Computed values

| compound | space group | case | measured | functional | remark | result |
|---|---|---|---|---|---|---|
| V₃B₂ | P4/mbm, No. 127 | silver at the vanadium position (6-fold site), 1 out of 18 | - | r²SCAN+SOC | - | substitutional energy 4.98 eV |
| ZrAlNb2C3 | Cm | - | - | PBEsol | - | mean density of states in a window of roughly ±0.4 eV centred on E_F 0.364 states/eV per atom; VRH shear modulus G 108.2 GPa; VRH-averaged elastic modulus E 273.8 GPa; ω_max(Γ) of the simulation cell 687.2 cm⁻¹; mixing energy relative to Zr₂Nb₂C₃ and Al₂Nb₂C₃ in the C2/m structure 41.94 meV/atom; VRH Poisson's ratio 0.266 |
| Mo₃SnS₇Te | P3m1, No. 156 | antimony at the molybdenum position (site 1 of 3), dopant: Sb, 8.33% | - | mBEEF | - | mean density of states in a window of roughly ±0.4 eV centred on E_F 0.129 states/eV per atom |
| ordered HgS₀.₄Te₀.₆ | I4̄m2, No. 119 | - | - | LDA | - | VRH shear modulus G 13.10 GPa; VRH-averaged elastic modulus E 36.30 GPa; single-crystal elastic constant C11 79.69 GPa; single-crystal elastic constant C12 33.01 GPa; single-crystal elastic constant C13 46.71 GPa; single-crystal elastic constant C33 61.87 GPa |
| HfTaNb | P3m1 | neutral Nb vacancy, 27-atom cell, from the pure elements | - | MACE-MPA-0 (machine-learned potential) | - | ΔE_f 2.16 eV |
| ordered IrRhZnAl₀.₂₅In₀.₇₅ | P4̄3m, No. 215 | - | - | MACE-MPA-0 (machine-learned potential) | - | VRH shear modulus G 68.86 GPa; VRH-averaged elastic modulus E 182.1 GPa; single-crystal elastic constant C11 223.3 GPa; single-crystal elastic constant C12 144.0 GPa; single-crystal elastic constant C44 99.64 GPa; ω_max(Γ) of the simulation cell 250.3 cm⁻¹ |
| CaLa₂Pd₃ | P4/mmm, No. 123 | yttrium at the lanthanum position, 1 out of 8 | - | PET-OMAD-S (machine-learned potential) | - | substitutional energy 0.02 eV |
| WRh3 | Pm-3m | - | - | r2SCAN | - | mean density of states in a window of roughly ±0.2 eV centred on E_F 0.680 states/eV per atom; mean carrier speed at the Fermi energy 4.067 10⁵ m/s |
| wurtzite cadmium monosulfide | - | iridium at the cadmium position, 1 out of 18 | - | PET-OMat-S (machine-learned potential) | - | substitutional energy 3.52 eV |
| Sr₂PdPt₃Sb₄ | P4̄m2, No. 115 | neutral palladium-on-antimony antisite (site 3 of 3), 30-atom cell, chemical potentials of the pure elements | - | TM | doubtful: it includes the strain energy of another functional's geometry | ΔE_f 2.09 eV |
| LaAgOSe (100) | P4/nmm, No. 129 | 8.2 Å thick | - | PBEsol | - | ionization potential 3.69 eV |
| Hf₃ZrMn₂GaSb₂ | Amm2, No. 38 | - | - | r2SCAN | not the ground state | mean density of states in a window of roughly ±0.4 eV centred on E_F 0.516 states/eV per atom; DOS spin polarization near E_F 6.73 %; VRH shear modulus G 34.94 GPa; VRH-averaged elastic modulus E 93.10 GPa; ω_max(Γ) of the simulation cell 279.3 cm⁻¹; maximum spin magnetic moment on a single atom 4.113 Bohr magnetons |
| AgIn5 | - | (010) film, about 13 Å thick | - | MS0 | doubtful | mean density of states in a window of roughly ±0.2 eV centred on E_F 0.411 states/eV per atom |
| Sr₂Ag₂Ga (100) | C2/c, No. 15 | 15.0 Å thick | - | HSE06 | - | work function Φ 2.34 eV |
| MgZrNi₂Bi₂ | I4̄2d, No. 122 | - | - | PBEsol | - | VRH shear modulus G 55.48 GPa; VRH-averaged elastic modulus E 140.2 GPa; single-crystal elastic constant C11 183.8 GPa; single-crystal elastic constant C12 59.30 GPa; single-crystal elastic constant C13 55.88 GPa |
| SrLaAgSe₃ | C2/m, No. 12 | neutral vacant lanthanum site, 36-atom cell, chemical potentials of the pure elements | - | SevenNet-0 (machine-learned potential) | - | ΔE_f 6.25 eV |
| ordered GaP₀.₆₂₅As₀.₃₇₅ | P3m1, No. 156 | neutral phosphorus-on-gallium antisite (site 3 of 8), 48-atom cell, chemical potentials of the pure elements | - | r²SCAN+rVV10 | - | ΔE_f 2.87 eV |
| ordered SrS₀.₂Se₀.₈ | I4/mmm, No. 139 | neutral vacant selenium site (site 2 of 2), 30-atom cell, chemical potentials of the pure elements | - | r²SCAN+rVV10 | doubtful: it includes the strain energy of another functional's geometry | ΔE_f 5.26 eV |
| ZrMoN2 | P-6m2 | - | - | r²SCAN+SOC | - | mean density of states in a window of roughly ±0.4 eV centred on E_F 0.386 states/eV per atom |
| CoAs₂O₆ | P3̄1m, No. 162 | - | ordered moment = 2.66 μB (for Co, low-temperature neutron powder diffraction) | PBEsol+SOC | not the ground state | maximum spin magnetic moment on a single atom 2.631 Bohr magnetons; largest single-atom μ_orb (magnitude) 0.208 Bohr magnetons |
| L21 Co₂MnGa | - | - | - | PBEsol+DMFT | - | largest paramagnetic-state d-shell local moment at long times 3.292 Bohr magnetons; maximum equal-time d-shell moment 3.505 Bohr magnetons |
| AgSn₄Se₅ (110) | I4/m, No. 87 | 13.0 Å thick | - | LDA | - | mean density of states in a window of roughly ±0.2 eV centred on E_F 0.357 states/eV per atom |
| ZrIrP | P-62m | (10-10) surface, 11.0 Å film | - | HSE06 | doubtful: it includes the strain energy of another functional's geometry | surface energy σ 2.13 J/m^2 |
| HfZrAu2Ge4 | P4mm | neutral Zr vacancy, 32-atom cell | - | HSE06 | - | mean density of states in a window of roughly ±0.4 eV centred on E_F 0.354 states/eV per atom |
| Y₆RhZn₅ | C2/m, No. 12 | gold at the zinc position (next to 8 Y and 6 Zn), 1 out of 15 | - | r²SCAN+D3(BJ) | - | mean density of states in a window of roughly ±0.4 eV centred on E_F 0.593 states/eV per atom |
| Cu₃Sn | P6₃/mmc, No. 194 | germanium at the tin position, 1 out of 6 | - | PET-OMat-S (machine-learned potential) | - | substitutional energy 0.16 eV |
| Y₃GaN | Pm3̄m, No. 221 | neutral vacant gallium site, 40-atom simulation cell | - | r2SCAN | - | mean density of states in a window of roughly ±0.4 eV centred on E_F 0.562 states/eV per atom |
| W7Ag | Cmmm | (010) surface, 11.1 Å film | - | r2SCAN | - | surface energy σ 3.07 J/m^2 |
| 1T-platinum ditelluride | - | germanium at the platinum position, 1 out of 9 | - | SOGGA11 | doubtful: it relaxed to a cell whose proportions differ from the given one's by over 8% | substitutional energy 1.15 eV |
| BaAu2GeS2Se2 | P21212 | - | - | r2SCAN | - | V/N 26.9 Å3/atom |
| 1T-niobium(IV) telluride | - | tin at the tellurium position, dopant: Sn, 5.56% | - | HSE06+D3(BJ) | doubtful: the cells may differ in a second way, such as a distortion that only some of them made, so their differences needn't come from the stated change | mean density of states in a window of roughly ±0.4 eV centred on E_F 0.353 states/eV per atom |
| Pb₃Zr₂TiO₉ | Cm, No. 8 | - | - | r2SCAN | - | unit-cell edge length a 5.762 angstrom; lattice constant b 17.29 angstrom; cell length c 4.227 angstrom |